{"formula": "Rh4Zn3Al", "sg": "P4/mmm", "xc": "r²SCAN", "L*": 76, "CIELAB a* (+ red, − green)": -1, "CIE 1976 b* coordinate": 0.00, "chroma C*": 1}
{"formula": "C5H9LuN2O8", "sg": "C222_1", "xc": "r2SCAN+rVV10", "NN N–H separation [Å]": 1.02, "NN H–C separation [Å]": 1.09, "NN C–O separation [Å]": 1.25, "NN Lu–O separation [Å]": 2.24}
{"formula": "Hf4Zr2In3C3", "sg": "C2/c", "xc": "r²SCAN", "number of 5p electrons per indium atom in filled states": 2.2, "normalized first moment of the occupied In 5p projected density of states about EF [eV]": -2.45, "number of 2p electrons per carbon atom in filled states": 3.3, "normalized first moment of the occupied C 2p projected density of states about EF [eV]": -3.48}
{"formula": "Ba3Ir2O9", "sg": "R-3c", "xc": "r²SCAN", "number of 5p electrons per barium atom in filled states": 5.9, "centre of gravity of the occupied Ba 5p states with respect to the top of the valence band [eV]": -11.34, "number of 5d electrons per iridium atom in filled states": 6.1, "centre of gravity of the occupied Ir 5d states with respect to the top of the valence band [eV]": -4.92, "number of 2p electrons per oxygen atom in filled states": 5.0, "centre of gravity of the occupied O 2p states with respect to the top of the valence band [eV]": -3.05}
{"formula": "Y2Rh3Ir2B4", "sg": "Fmmm", "xc": "r²SCAN", "N(EF) with SOC [per eV per atom]": 0.36, "E_coh (SOC) [eV atom⁻¹]": 6.41}
{"formula": "LaZn3", "sg": "Pmmn", "xc": "r²SCAN", "450 nm reflectance [%]": 58, "550 nm reflectance [%]": 58, "633 nm reflectance [%]": 56, "650 nm reflectance [%]": 55}
{"formula": "SrCoPdAs2", "sg": "I-4m2", "xc": "r²SCAN", "NN Co–As separation [Å]": 2.46, "NN Pd–As separation [Å]": 2.46, "NN Sr–As separation [Å]": 3.30}
{"formula": "K2SrZn2O4", "sg": "C2/m", "xc": "r²SCAN", "Bader partial charge averaged over K sites [e]": 0.82, "Bader partial charge averaged over Sr sites [e]": 1.56, "Bader partial charge averaged over Zn sites [e]": 1.15, "Bader partial charge averaged over O sites [e]": -1.37}
{"formula": "UTaB4", "sg": "P6/mmm", "xc": "r²SCAN", "net spin moment [Bohr magnetons per atom]": 0.00}
{"formula": "KEu2I5", "sg": "P2_1/c", "xc": "r2SCAN+rVV10", "modulus of rigidity (G) [GPa]": 11.0, "Young's modulus [GPa]": 28.2, "Poisson's ratio": 0.28, "calculated density [g cm⁻³]": 5.28, "inverse volume compressibility [GPa]": 21.0, "A^U": 0.18}
{"formula": "Ni3CoSe2S2", "sg": "Cmm2", "xc": "HSE06", "theoretical band gap Eg [eV]": 0.00}
{"formula": "NaSnP", "sg": "P6_3mc", "xc": "HSE06", "theoretical band gap Eg [eV]": 1.07, "lab value": "optical gap 0.95 eV (from a Tauc plot for an indirect gap, at an unstated temperature, by diffuse reflectance)"}
{"formula": "RbMnPO4", "sg": "P2_1", "xc": "r2SCAN+U", "linear pressure coefficient of Eg [meV/GPa]": 18.7, "theoretical bandgap volume deformation potential αV [eV]": -0.69, "theoretical direct band gap deformation potential ∂Eg,dir/∂ln V [eV]": -0.68, "relative change in magnetic moment per unit volumetric strain, (dM/M)/(dV/V)": 0.02, "inverse volume compressibility [GPa]": 36.9}
{"formula": "Mg2ZrNb3N6", "sg": "C2/m", "xc": "r²SCAN", "free-carrier plasma frequency [eV]": 3.47, "root mean square (RMS) electron velocity on the Fermi surface [×10⁵ m/s]": 4.05, "interconnect figure of merit ρλ [×10⁻¹⁶ Ω m²]": 18.2, "lowest Drude plasma frequency [eV]": 2.47, "max. plasma freq. [eV]": 4.27, "resistivity–mean free path product along the best axis [×10⁻¹⁶ Ω m²]": 12.8}
{"formula": "LiV6O13", "sg": "C2/m", "xc": "r2SCAN+U", "Bader partial charge averaged over Li sites [e]": 0.92, "Bader partial charge averaged over V sites [e]": 2.22, "Bader partial charge averaged over O sites [e]": -1.10}
{"formula": "LaAg2Au2", "sg": "I4/mmm", "xc": "r²SCAN", "volume per atom [Å3/atom]": 22.1}